Computed values

compound & space group & case & experiment & functional & remark & result \\
\hline
LiCu3In2 & No. 164 & - & - & PW91 & - & computed band gap 0.0 eV \\
BaNi2Ga2O7 & No. 15 & - & - & PBE+U & - & net magnetic moment 0.0 μB/atom \\
MgCd3S2Se2 & No. 38 & - & - & SevenNet-0 (machine-learned potential) & - & bulk modulus 46 GPa \\
Ga3AsSb2 & No. 119 & - & - & DFT-PBEsol & without LO-TO splitting & highest zone-center phonon frequency 237 cm-1 \\
Al & - & - & volume 16.41 Å³/atom (diffraction) & DFT-PBE & - & volume 16 Å³/atom \\
WSeS & - & nanosheet, uniaxial Δa/a0 = +2.25% at fixed transverse dimensions, with a the shortest lattice vector & - & GFN1-xTB (tight binding) & - & computed band gap 1.9 eV \\
SnSi5C6 & P3m1 & +1.5% biaxial strain in the (10-10) plane & - & PET-MAD-S 1.6 (machine-learned potential) & - & energy relative to the unstrained cell 7.368 meV/atom; mean in-plane stress, positive in tension 6.833 GPa \\
HfTi7Si7Ge & No. 6 & 3 GPa & - & DFT-PBE & - & volume 15 Å³/atom \\
CaCdSi2O6 & No. 15 & - & - & DFT (r2SCAN) & - & mean electron effective mass 0.43 m_e \\
AuInHf2O6 & No. 123 & - & - & DFT-PBE & - & volume 14 Å³/atom \\
Ta2TiMoS8 & No. 25 & +1% biaxial strain parallel to (010), zero out-of-plane strain & - & rev-vdW-DF2 & - & computed band gap 0.0 eV \\
MoSeTe & No. 164 & -3.6% isotropic strain within the (0001) plane & - & PBE+D3(BJ) & - & lowest optical phonon at the zone centre (negative if imaginary) 31.76 cm⁻¹ \\